- cubic ZnSO4 [F-43m, cubic]: HSE06 hybrid DFT atomic volume 19.8 Å³ per atom [measured: ZnSO4 (Pnma): volume = 11.55 Å³/atom (diffraction)]
- KCaPS4 [P21]: DFT (PBE) atomic volume 26.2 Å³ per atom
- orthorhombic TaW2BP2 [Amm2, orthorhombic]: DFT (PBE) atomic volume 13.6 Å³ per atom
- TaNiGe [Pnma]: r2SCAN meta-GGA atomic volume 14.0 Å³ per atom
- monoclinic Na2GeS3 [Cc, monoclinic]: r2SCAN+rVV10 atomic volume 24.3 Å³ per atom
- hexagonal NbV6Ge4As2 [P6/mmm, hexagonal]: r2SCAN meta-GGA atomic volume 14.8 Å³ per atom
- monoclinic CuMnVO5 [C2/c, monoclinic]: r2SCAN meta-GGA atomic volume 11.4 Å³ per atom
- orthorhombic Sr7Co2O10 [Imm2, orthorhombic]: r2SCAN meta-GGA atomic volume 14.7 Å³ per atom
- monoclinic AuTeI3 [C2/m, monoclinic]: r2SCAN+rVV10 atomic volume 38.2 Å³ per atom
- hexagonal MoBe2C2 [P63/mmc, hexagonal]: DFT (PBE) atomic volume 8.2 Å³ per atom
- VMnNi6 [P4/mmm]: r2SCAN+rVV10 atomic volume 10.9 Å³ per atom
- orthorhombic LiSrBi [Pnma, orthorhombic]: DFT (PBE) atomic volume 29.4 Å³ per atom